HfGeO4 in P-4m2 (on the lattice of HfZrO4) was studied in BLYP, where its calculated band gap equals 0.00 eV.

Within SCAN, NbMo3 in Cmmm (+1% uniaxial strain along [010]) is found to have a calculated band gap of 0.00 eV.

TlBiS2 in P63/mmc (on the lattice of TlInS2) was studied in AM05, where its calculated band gap equals 0.00 eV. As measured, unstrained TlBiS2 (R-3m) has a band gap of 0.4 eV.

Within PBE+rVV10L, ordered Sn0.5Ge0.5 in R-3m (+2.25% uniaxial strain along [11-20]) is found to have a calculated band gap of 0.00 eV.

BiTe in P63/mmc (started as wurtzite) was studied in HSEsol, where its calculated band gap equals 0.00 eV.

A nanosheet of CdMnCl4 (+3.6% biaxial strain in its plane) was studied in r2SCAN, where its calculated band gap equals 3.11 eV.

pyrite-type RuS2 in Pa-3 was studied in r2SCAN, where its calculated band gap equals 0.90 eV. Measurements on it find a band gap of 1.4 eV.

tausonite (SrTiO3) (+0.8% uniaxial strain along [110]) was studied in GW (G₀W₀@PBE), where its calculated band gap equals 3.27 eV. Experiment gives unstrained SrTiO3 (perovskite, Pm-3m) a band gap of 3.25 eV (ellipsometry).

A nanosheet of W2MoS3Se3 was studied in HSE06@PBE, where its calculated band gap equals 2.16 eV.

Ga5AlN6 in R3 was studied in HSE06, where its calculated band gap equals 3.59 eV.

Within r²SCANh, Mg3CdZn4O8 in Pm is found to have a calculated band gap of 2.22 eV.

cubic PbHfO3 was studied in HSEsol, where its calculated band gap equals 3.42 eV. In the lab, PbHfO3 (perovskite, Pbam) shows a band gap of 3.4 eV (optical measurement).